Calculated properties

DFT-PBEsol gives TiAu (space group P4/mmm, No. 123) a product of resistivity and electron mean free path in the ab plane of 4.964 10⁻¹⁶ Ω m² and a product of resistivity and electron mean free path along the c direction of 7.761 10⁻¹⁶ Ω m². DFT-r2SCAN predicts that LiGaSe2 (space group P-4m2) has a length of lattice vector a of 3.908 Å, a c of 6.022 Å, a crystallographic density Dx of 4.236 g/cm3 and an average distance from each atom to its closest neighbor of 2.447 Å. When LiGaSe2 (Pna21) is measured, the density is 4.24 g/cm³ (single crystal, calculated from X-ray cell). DSH predicts that Zn₃S₂Se (space group R3m, No. 160) ((0001) plane strained biaxially by +4.5%, remaining dimensions unchanged) has a calculated bandgap energy of 3.0 eV. GFN1-xTB (tight binding) gives silicon carbide (space group P3m1, No. 156) (+3% (112̄0) biaxial strain) a cell volume per atom of 12 Å³/atom. As measured, unstrained SiC (R3m) has a volume of 10.35 Å³/atom (diffraction). PET-OMat-S (machine-learned potential) predicts that VRu2Ga (space group Fm-3m) has a cell volume per atom of 14 Å³/atom. mTASK gives Bi4Se3O4 (space group Amm2) a calculated min. direct gap of 1.907 eV. DD-RSH-CAM gives AgCNS (space group Pnnm, No. 58) (+1.5% (001) biaxial strain) a calculated bandgap energy of 5.0 eV. When AgCNS (C2/c) is measured, the band gap is 3.4 eV (powder, nanostructure, diffuse reflectance). DFT-PBEsol gives TiPtSi (space group F-43m) (at 6 GPa) (remark: without LO-TO splitting) a highest optical phonon frequency at Γ of 313 cm^-1. DFT-PBEsol gives Rb₂AcBiS₄ (space group P2/m, No. 10) a ΔEf of -1.4 eV atom⁻¹. PET-OMat-S (machine-learned potential) gives TiCuZnAl (space group Pmmm, No. 47) a lowest q = 0 optical phonon frequency ν_opt (minus sign if imaginary) of 121.4 cm^-1. DFT-PBEsol gives WZnAl₂ (space group I4̄m2, No. 119) ((001) plane strained biaxially by +2%, remaining dimensions unchanged) an electronic DOS in a window of about ±0.2 eV centered on the Fermi energy of 0.147 states/eV per atom, an E_strain of 13.89 meV atom⁻¹ and an average in-plane stress (tensile positive) of 7.352 GPa. vdW-DF3-opt2 predicts that Ca2Li2SeTeF2 (space group P4mm) (remark: doubtful) has a directionally averaged hole effective mass (harmonic mean) of 0.631 m_0. HSE12s gives Ta₅In₃ (space group Cmmm, No. 65) a calculated bandgap energy of 0.0 eV. DFT-HSE06 predicts that ScAgCuIn (space group F4̄3m, No. 216) (+1% (001) biaxial strain) has a cell volume per atom of 18 Å³/atom. DFT-HSE06 gives rhombohedral aluminum carbide ([112̄0] axis strained by +2.4%, remaining dimensions unchanged) a calculated min. direct gap of 2.875 eV. rVV10 predicts that AgHSe (space group Aem2, No. 39) ((100) plane strained biaxially by +3%, remaining dimensions unchanged) has a lowest q = 0 optical phonon frequency ν_opt (minus sign if imaginary) of 49.77 cm^-1. HSE06+BSE gives FrBaF₃ (space group Pm3̄m, No. 221) a n_BSE(589 nm) of 1.562. DFT-HSE06 gives Lu₂C₃N₆ (space group R32, No. 155) ((101̄0) plane strained biaxially by +2.25%, remaining dimensions unchanged) a calculated min. direct gap of 4.917 eV. PBEsol+D3(BJ) gives Ga₄TeS₃ (space group P3m1, No. 156) (remark: doubtful: the gap is so narrow that the bands may be crossed or inverted) a calculated bandgap energy of 0.1 eV. DFT (LDA) predicts that RuPd5 (space group P-62m) (+3% uniaxial strain along [11-20]) has an electronic DOS in a window of about ±0.2 eV centered on the Fermi energy of 1.941 states/eV per atom, an E_strain of 8.284 meV atom⁻¹ and an axial stress under uniaxial loading (tensile positive) of 6.123 GPa. PET-OMAD-S (machine-learned potential) predicts that cesium bromide (space group R3m, No. 160) has a GH of 5.09 GPa, a Hill Young's modulus EH of 13.46 GPa, a ΔE relative to the CsCl-type structure of 9.64 meV atom⁻¹, an isotropic Poisson ratio (VRH) of 0.323, an aggregate compressional wave velocity VP of 2.253 km s⁻¹ and a transverse wave speed cT in a polycrystalline solid of 1.152 km s⁻¹. When CsBr (CsCl structure, Pm-3m) is measured, the Poisson's ratio is 0.259 (300 K, Hill average of single-crystal constants, ultrasonic pulse) and the longitudinal speed of sound is 2.464 km/s (polycrystal, derived from elastic constants and density, VRH average). When CsBr (CsCl type, Pm-3m) is measured, the transverse speed of sound is 1.413 km/s (single crystal, 286 K, Hill average of single-crystal constants, ultrasonic pulse). When CsBr (Pm-3m) is measured, the shear modulus is 8.8 GPa and the Young's modulus is 22.4 GPa (polycrystal, 293 K, Hill average computed from single-crystal elastic constants). DFT-PBEsol predicts that Sc₃IrGa₅ (space group P6̄2m, No. 189) has an electronic DOS in a window of about ±0.2 eV centered on the Fermi energy of 0.360 states/eV per atom, a GH of 69.27 GPa, a Hill Young's modulus EH of 172.1 GPa, an elastic constant C11 of 186.9 GPa, an elastic constant C12 of 58.89 GPa and an elastic constant C13 of 79.94 GPa. DFT (LDA) gives orthorhombic black phosphorus a cell volume per atom of 18 Å³/atom. Measurements on P (Cmce) find a volume of 19.03 Å³/atom (293 K, diffraction). DFT-r2SCAN predicts that SeO3 (space group Pnna) (remark: doubtful: two programs disagree under PBEsol) has a calculated bandgap energy of 1.6 eV. HSE06@PBE predicts that GaB2P3 (space group Imm2) has a calculated min. direct gap of 1.506 eV. N12 gives RbKNaTaSe4 (space group I-4) a cell volume per atom of 34 Å³/atom. r2SCAN+D3(BJ)-ATM gives Mg2Zr3O8 (space group C2/m) (remark: doubtful) a directionally averaged hole effective mass (harmonic mean) of 1.833 m_0. DFT-PBEsol predicts that cadmium bromide (space group Fm3̄m, No. 225) (remark: doubtful: the cell is unstable against strain in DFT) has an elastic constant C11 of 109.6 GPa, an elastic constant C12 of 15.43 GPa and an elastic constant C44 of -16.91 GPa. MACE-MPA-0 (machine-learned potential) predicts that PtAuGa (space group P6₃/mmc, No. 194) has a ΔEf of -0.2 eV atom⁻¹. DFT-r2SCAN gives HfTi₃N₄ (space group Pmmm, No. 47) a Debye temperature (elastic) of 746.0 K. DFT-r2SCAN predicts that LaY₂InN (space group P4/mmm, No. 123) has a cell volume per atom of 24 Å³/atom. SOGGA gives Li₂Zn₃ (space group P3̄m1, No. 164) an electronic DOS in a window of about ±0.2 eV centered on the Fermi energy of 0.378 states/eV per atom.